Calculated properties

DFT (r2SCAN) predicts that Al1 Lu3 O6 (R3̄) has a net magnetization of 0.00 μB/atom.
DFT (r2SCAN) predicts that B1 Na1 P4 Si1 W1 (R3m) has a net magnetization of 0.00 μB/atom.
hybrid DFT (HSE06) gives LiZn3GaO5 (Pna21) a theoretical direct band gap of 3.25 eV, a mass per unit volume of 5.10 g/cm³ and a formation energy ΔEcp relative to the most competing phases of 14 meV/atom.
r2SCAN+rVV10 gives sulvanite-type Cu₃TaTe₄ a net magnetization of 0.00 μB/atom.
vdW-DF3-opt2 gives H2 Li1 N1 (P4̄2₁m) a volume of 7.5 A^3/atom. Measurements on H2 Li1 N1 (I-4) find a volume of 8.15 Å³/atom (diffraction).
DFT (r2SCAN) gives Y2HfGeN2 (P63/mmc) a volume of 16.2 A^3/atom.
DFT (r2SCAN) gives Ag1 Na7 O12 Si4 (P1) a K0 of 72 GPa.
DFT (r2SCAN) gives As2 Co1 Mn1 Rb1 (I4̄m2) (remark: the magnetic order is undecided) a maximum on-site magnetic moment of 3.32 μB, a saturation magnetization of 0.12 T and an absolute DOS spin polarization at EF of 18 %.
PET-OMat corrected by r2SCAN+U, by classical dynamics predicts that infinite-layer CaCuO₂ (remark: perhaps an upper limit) has a log10 of the O tracer diffusion coefficient (or its upper bound) at 1200 K with 2% O vacancies, from MD with a DFT-corrected potential of -7.07 cm²/s.
DFT (r2SCAN) gives the (001) surface of Sr6Mo5O20(AsO4) (P-1) (on: anion) an adsorption energy of atomic hydrogen on a surface anion of -2.63 eV.
DFT (r2SCAN) gives O as a dilute alloying solute in Hf1 N2 Y1 (I4₁/amd) an enthalpy of solution of O substituting for N of -5.22 eV, an E_sol(O_N) at the solubility limit of 0.86 eV and a volume change per O atom substituting for N of -0.1 Å^3.
hybrid DFT (HSE06) gives Bi12AuGa11O48 (C2/m) (remark: the magnetic order is undecided) a net magnetization of 0.01 μB/atom.
HSE06 with spin-orbit coupling predicts that Cu2 Ge1 Mg1 Se4 (I4̄2m) has a theoretical energy gap of 1.18 eV.
DFT (r2SCAN) gives Lu8 O21 Si4 (P1) a volume of 12.7 A^3/atom.
DFT (r2SCAN) gives MgTa2N4 (R-3) a shear modulus μ of 34 GPa and a Young's modulus (Y) of 95 GPa.
r2SCAN+rVV10 predicts that the (001) surface of RbSc3O5 (C2/m) has a γ_surf of 1.05 J m⁻².
DFT (r2SCAN) gives SnGe4Si3 (P-43m) a shear modulus μ of 54 GPa and a Young's modulus (Y) of 131 GPa.
DFT (r2SCAN) predicts that MgCuGa2 (P4/mmm) has a K0 of 76 GPa.
hybrid DFT (HSE06) predicts that Al4 Cs1 Cu1 Ge4 S12 Zn1 (I4̄) has a theoretical direct band gap of 2.92 eV and a theoretical SOC-corrected band gap of 2.87 eV.
DFT (LDA) predicts that the (010) surface of Ni2PtSi6 (Immm) (no spin) has a γ_surf of 1.24 J m⁻².
hybrid DFT (HSE06) predicts that Ag1 Ca1 F1 S1 (R3̄m) has a theoretical energy gap of 2.53 eV.
hybrid DFT (HSE06) gives O5 V2 (P4̄m2) a theoretical energy gap of 2.29 eV. Experiment gives O5 V2 (orthorhombic Pmmn) an optical gap of 2.11 eV (powder, 300 K, UV-vis diffuse reflectance).
hybrid DFT (HSE06) predicts that zinc-blende Ge₀.₅Si₀.₅ has a theoretical direct band gap of 2.55 eV.
r2SCAN+D4 predicts that ordered W₀.₇₅Mo₀.₂₅S₂ (P6̄m2) has a net magnetization of 0.00 μB/atom.
DFT (r2SCAN) gives Cs3 Na1 S8 W2 (P3̄m1) a net magnetization of 0.00 μB/atom.
DFT (r2SCAN) gives the (100) surface of ZrCu4Cd (F-43m) a γ_surf of 1.91 J m⁻².
r2SCAN+rVV10 predicts that Sr2NiO3 (Immm) has a net magnetization of 0.00 μB/atom.
DFT (r2SCAN) gives Mg5 N8 Ta3 (R3̄m) a K0 of 212 GPa.
hybrid DFT (HSE06) gives Ac2 K1 Sb1 Te2 (P3̄m1) a theoretical energy gap of 1.34 eV.
DFT (r2SCAN) gives O27 Si8 W4 (P4) an enthalpy of formation of -2.62 eV atom⁻¹.
hybrid DFT (HSE06) predicts that Be2 Mg4 N6 Sr3 (C2/m) has a theoretical direct band gap of 3.09 eV and a theoretical SOC-corrected band gap of 2.76 eV.
hybrid DFT (HSE06) gives Sr3Cd2As2Se2 (Pnnm) a theoretical energy gap of 1.79 eV.